Computed values

HSE06 run on CaH₂F₄ (010) surface in Fddd, #70, 10.1 Å slab finished: theoretical smallest valence-to-conduction band gap at the same k-point = 9.215 eV
HISS run on InGa₃P₃As in R3m, #160 finished: theoretical smallest valence-to-conduction band gap at the same k-point = 1.494 eV
rVV10 run on Sn₂InSbSe₅ in Cmc2₁, #36, 2D form, N = 2 layers finished: theoretical smallest valence-to-conduction band gap at the same k-point = 0.880 eV
sX-LDA run on BeHgZnTe3 in Imm2, (010) surface, 8.5 Å film finished: theoretical smallest valence-to-conduction band gap at the same k-point = 1.758 eV
HSE06 run on clinopyroxene CaZnGe2O6 in C2/c, (001) surface, 10.5 Å film finished: theoretical smallest valence-to-conduction band gap at the same k-point = 4.403 eV
HSE06 run on Ca₄GeS₅ (100) surface in I4, #79, 8.9 Å slab finished: theoretical smallest valence-to-conduction band gap at the same k-point = 3.317 eV
HISS run on YTlGeBr₆, slab cut parallel to the (112̄0) plane, ≈14-Å-thick layer, indices in the ordered crystal's lattice basis finished: theoretical smallest valence-to-conduction band gap at the same k-point = 4.375 eV
HSE06 run on Ba₂HgAsBi (100) surface in Cmc2₁, #36, 9.6 Å slab finished: theoretical smallest valence-to-conduction band gap at the same k-point = 0.639 eV
HSE06+D3 run on BiScTe3 in R3m, sheet, 2 layers finished: theoretical smallest valence-to-conduction band gap at the same k-point = 0.386 eV
HISS+SOC run on BaZnO2 in Pnma, (100) surface, 9.0 Å film finished: theoretical smallest valence-to-conduction band gap at the same k-point = 3.057 eV
N12-SX run on RbTlI2 in R-3m, (10-10) surface, 8.7 Å film finished: theoretical smallest valence-to-conduction band gap at the same k-point = 3.286 eV
HSE06 run on Sr₂Sb₂Te, slab cut parallel to the (101) plane, roughly 12 angstroms thick, using the ordered phase's crystallographic axes, outermost antimony atoms replaced by bismuth finished: theoretical smallest valence-to-conduction band gap at the same k-point = 0.536 eV
r2SCAN run on BaGaTaO₅ in C2/c, #15 finished: theoretical smallest valence-to-conduction band gap at the same k-point = 4.040 eV
optB86b-vdW run on ytterbium oxybromide in P4/nmm, #129, 2D form, 1-layer slab (remark: 4f levels left out) finished: theoretical smallest valence-to-conduction band gap at the same k-point = 4.489 eV
r2SCAN+rVV10 run on SrYAgSSe2 in Cmcm, (110) surface, 3.9 Å film finished: theoretical smallest valence-to-conduction band gap at the same k-point = 1.512 eV
HSE12 run on stannous chloride in C2/m, #12 finished: theoretical smallest valence-to-conduction band gap at the same k-point = 3.473 eV [measured: SnCl2 (Pnma): band gap = 3.9 eV (300 K, diffuse reflectance)]